Calculated properties

- monoclinic Sn₄CuAu₃ (space group C2/m), under biaxial strain of -2% in the (001) plane: r²SCAN mean atomic volume 21.6 A^3/atom
- hexagonal NbNaS₂ (space group P6₃/mmc): GGA-PBEsol ρ_calc 4.294 g/cm³, mean nearest-neighbour distance 2.559 Å, lattice parameter a 3.380 Å, unit cell dimension c 14.07 Å, ⟨d_NN⟩ (S site, 7-fold coordination) 2.696 Å; vs expt.: a = 3.366, c = 14.52 Å (diffraction)
- Sr2HfNbO6 (space group P4/mmm): MACE-MPA-0 (machine-learned potential) mean atomic volume 13.9 A^3/atom
- tetragonal SnCdN₂ (space group P-4m2): PET-OMat-S (machine-learned potential) mean atomic volume 16.1 A^3/atom
- orthorhombic ordered Sr₀.₅Ca₀.₅TiO₃ (space group Cmcm), under biaxial strain of +1% in the (001) plane: GGA-PBEsol (remark: doubtful) directionally averaged hole effective mass (harmonic mean) 1.664 m_0
- hexagonal SiO₂ (space group P6₂22), +1.6% biaxial strain in (10-10), no Poisson relaxation: GGA-PBE mean in-plane stress (negative in compression) 4.764 GPa
- C15 V₂Ta (space group Fd-3m): PET-OMat-S (machine-learned potential) mean atomic volume 15.1 A^3/atom; vs expt.: volume = 15.29 Å³/atom (diffraction)
- orthorhombic VTl₂F₅ (space group Cmcm): r²SCAN magnetic moment per atom 0.00 Bohr magnetons per atom
- orthorhombic Ti₃Pt₂Nb (space group Pmc2₁): PET-OMat-S (machine-learned potential) (remark: without LO-TO splitting) highest Γ-point phonon frequency 284 cm⁻¹
- rhombohedral ordered In₀.₂₅Ga₀.₇₅P₀.₅Sb₀.₅ (space group R3m): SevenNet-0 (machine-learned potential) mean atomic volume 26.7 A^3/atom
- trigonal ordered WSe₁.₂₅Te₀.₇₅ (space group P3m1): rev-vdW-DF2 mean atomic volume 22.5 A^3/atom
- cubic ordered Ba₀.₅Sr₀.₅Hf₀.₅Ti₀.₅O₃ (space group F-43m), under biaxial strain of -0.75% in the (001) plane: GW (G0W0@PBE) calculated E_g 4.05 eV
- monoclinic SbGaNP (space group Pm): GGA-PBEsol lattice parameter a 5.979 Å, lattice parameter b 3.549 Å, unit cell dimension c 7.001 Å, ρ_calc 5.299 g/cm³, mean nearest-neighbour distance 2.123 Å, lattice parameter β (conventional cell) 93.97 °
- cubic ordered Hf₀.₅Zr₀.₅W₂ (space group F-43m): GGA-PBE average DOS within approximately ±0.2 eV of the Fermi level 0.431 states/eV per atom
- trigonal Pt₂SnS₆ (space group P-3m1): PET-OMat-S+D3(BJ) (machine-learned potential) mean atomic volume 19.0 A^3/atom
- cubic Sn₃ZrC₄ (space group P-43m), ε_[001] = +1%, uniaxial: RPBE (remark: doubtful: it includes the strain energy of another functional's geometry) energy relative to the unstrained structure -1.148 meV per atom
- monoclinic Na₂CO₃ (space group C2/m), under biaxial strain of +2.4% in the (100) plane: r²SCAN (remark: doubtful) directionally averaged hole effective mass (harmonic mean) 3.119 m_0
- Sr2InSbN4 (space group C2/m): GGA-PBE calculated E_g 0.44 eV
- orthorhombic TaBiPb₂O₆ (space group Amm2), -2.25% biaxial strain in (001), no Poisson relaxation: GGA-PBE electron band mass 0.49 m_0
- monoclinic CdPdMn₂Sb₂ (space group Pm): GGA-PBE (remark: doubtful: it includes the strain energy of another functional's geometry) formation energy per atom 0.03 eV/atom
- ScSbTe3 (space group C2/m): PBE+D3(BJ) ⟨d_NN⟩ (Sc site, 5-fold coordination) 2.968 Å
- tetragonal WTeO₆ (space group P4mm): GGA-PBE electron band mass 0.25 m_0
- CuPt-ordered InGaAs2 (space group R3m), +4.5% biaxial strain in the (0001) plane: PET-OMat-S (machine-learned potential) (remark: without LO-TO splitting) highest Γ-point phonon frequency 225 cm⁻¹
- cubic VCu₃Se₄ (space group P-43m): RPBE calculated E_g 0.88 eV
- tetragonal ordered Sr₀.₅Ca₀.₅NbO₃ (space group P4/mmm): GGA-PBE mean atomic volume 13.2 A^3/atom
- rhombohedral AlGaO₃ (space group R3c): GW (G0W0@PBEsol) calculated E_g^dir 6.260 eV; vs expt.: AlGaO3 (alloy, R-3c): band gap = 6.45 eV (film, XPS energy-loss onset)
- trigonal Cd₂BaSb₂ (space group P-3m1): GGA-PBE (remark: doubtful) average DOS within approximately ±0.2 eV of the Fermi level 0.043 states/eV per atom
- Ca5ZnO6 (space group P-6m2), -1.5% biaxial strain in the (0001) plane: r²SCAN electron band mass 0.50 m_0
- tetragonal MoZrC₂ (space group P4/mmm): GGA-PBE average DOS within approximately ±0.2 eV of the Fermi level 0.416 states/eV per atom, Fermi velocity averaged over the Fermi surface 6.367 10⁵ m/s
- H2O (space group P42nm), +3.6% uniaxial strain along [001], other dimensions held: GLLB-SC electron band mass 0.51 m_0
- cubic AgLi₃ (space group Fm-3m), under biaxial strain of +0.8% in the (001) plane: MACE-MPA-0 (machine-learned potential) (remark: without LO-TO splitting) highest Γ-point phonon frequency 332 cm⁻¹
- NaLaSn2O6 (space group Fm-3m), at 2.5 GPa: GGA-PBE mean atomic volume 13.3 A^3/atom